First-principles data

GaSF (space group P3m1), pressure: 0.5 GPa by MACE-MPA-0+D3(BJ) (machine-learned potential) -> volume 20.1 Å³ per atom
intermetallic Mo2Ag3Co3 (space group Amm2), -3% [010] uniaxial strain by EAM (force field) -> volume 14.8 Å³ per atom
C6H10Cl4N4Pd (space group P-1) by r2SCAN+D3(BJ) -> volume 12.3 Å³ per atom
cobalt silicide (Co3Si) (space group P63/mmc), -3% [1-100] uniaxial strain by HSE06 -> volume 9.8 Å³ per atom
manganese (space group Fm-3m), pressure: 10 GPa by PBEsol -> volume 10.0 Å³ per atom [expt.: Mn (I-43m) at ambient pressure: volume 12.20 Å³/atom (diffraction)]
copper scandium aluminum telluride (CuSc4AlTe8) (space group P-42m) by PET-OMat-S (machine-learned potential) -> volume 36.0 Å³ per atom
Au3NbS3Se (space group R3m) by M06-SX -> volume 26.4 Å³ per atom
intermetallic VCr7 (space group I4/mmm), pressure: 6 GPa by HSE06 -> volume 11.1 Å³ per atom